| Compound | Symmetry | System | Functional | Remark | Result | observed |
|---|---|---|---|---|---|---|
| PbNaAgSnSe4 | C2 | at 2 GPa | PBE | - | volume 26.9 Å³ per atom | - |
| W2Cr5N7 | P-6m2 | - | PET-OMat-S (machine-learned potential) | - | E_f -0.46 eV/atom | - |
| Cs2HgSe | Fm-3m | fixed Cs2HgTe cell | r2SCAN | - | isotropic shear modulus μ (Hill approximation) 5.25 GPa; aggregate Young's modulus Y (VRH) 12.92 GPa; elastic constant C11 14.51 GPa; elastic constant C12 4.67 GPa; elastic constant C44 5.49 GPa | - |
| TiCoNi2Si4 | Pm | - | PET-OMat-S (machine-learned potential) | - | E_f -0.39 eV/atom | - |
| Na2PbSn | P63/mmc | - | PBEsol | without LO-TO splitting | highest Γ-point phonon frequency 174 cm-1 | - |
| BiSbTe3 | - | nanosheet, in-plane strain: +3%, biaxial | PBEsol | - | calculated bandgap energy 0.48 eV | - |
| In5Au2Sb7 | R3m | - | AM05 | - | electronic DOS in a window of about ±0.4 eV centered on the Fermi energy 0.300 states/eV per atom | - |
| ZB GaAs | - | - | PBEsol | - | directionally averaged hole effective mass (harmonic mean) 0.067 m0 | hole mass 0.45 m_e (zincblende) |
| In2PAs | P-4m2 | +1.6% biaxial strain in the (110) plane, other dimensions held | LDA | without LO-TO splitting | highest Γ-point phonon frequency 292 cm-1 | - |
| Ge2Sn | P3m1 | - | LDA | - | electronic DOS in a window of about ±0.2 eV centered on the Fermi energy 0.041 states/eV per atom | - |
| HfZr2AlN4 | Pmm2 | - | MS2 | doubtful: it includes the strain energy of another functional's geometry | E_f -1.62 eV/atom | - |
| Pb2NbSnO6 | Fm-3m | - | PW91 | doubtful: it includes the strain energy of another functional's geometry | E_f -1.67 eV/atom | - |
| HfZrSi2O8 | I-4m2 | +0.5% (110) biaxial strain | PBE | - | unit-cell edge length a 6.646 Å; c-axis lattice parameter 6.048 Å; ρ_calc 5.643 g/cm³; average nearest-neighbor distance ⟨dNN⟩ 1.725 Å; min. Hf–1NN distance 2.134 Å; longest center-to-vertex distance in the Hf coordination polyhedron 2.278 Å | - |
| NbAl | Cmmm | - | r2SCAN | - | volume 16.7 Å³ per atom | - |
| HgCrO2 | Pnma | - | PBE+U | - | largest on-site spin moment 2.980 Bohr magnetons | - |
| D023 HfAl3 | I4/mmm | - | vdW-DF-cx | - | electronic DOS in a window of about ±0.2 eV centered on the Fermi energy 0.287 states/eV per atom | - |
| TaV2MoS6 | R3 | - | LDA | doubtful | volume 15.8 Å³ per atom | - |
| LaGa5Al2O12 | R3 | - | MACE-MPA-0 (machine-learned potential) | without LO-TO splitting | highest Γ-point phonon frequency 729 cm-1 | - |
| CoAl | R-3m | +0.5% (0001) biaxial strain | PBE | - | relative change in the (0001) interplanar spacing -0.227 % | - |
| TiSe2 | - | nanosheet, fixed SnSe2 cell | LDA | - | conduction band minimum below the vacuum level 5.55 eV | - |
| Ba2In2O5 | Ima2 | -0.75% strain applied along the [100] axis | PBEsol | - | unit-cell edge length a 16.49 Å; cell length b 6.155 Å; c-axis lattice parameter 5.973 Å; ρ_calc 6.403 g/cm³; average nearest-neighbor distance ⟨dNN⟩ 2.210 Å; min. O–1NN distance 2.038 Å | Ba2In2O5 (Ima2): a = 16.754, b = 6.105, c = 5.973 Å (diffraction, on the paper's own axes) |
| NiHI | P63/mmc | - | LDA | - | E_f -0.15 eV/atom | - |
| VCoSi | Amm2 | -1.5% biaxial strain in the (001) plane | PBEsol | - | electronic DOS in a window of about ±0.4 eV centered on the Fermi energy 0.976 states/eV per atom; E(ε) − E(0) 7.852 meV atom⁻¹; average in-plane normal stress (+ tensile, − compressive) -7.538 GPa | - |
| B1 HfN | - | - | PBE | - | volume 11.7 Å³ per atom | volume 11.53 Å³/atom (diffraction) |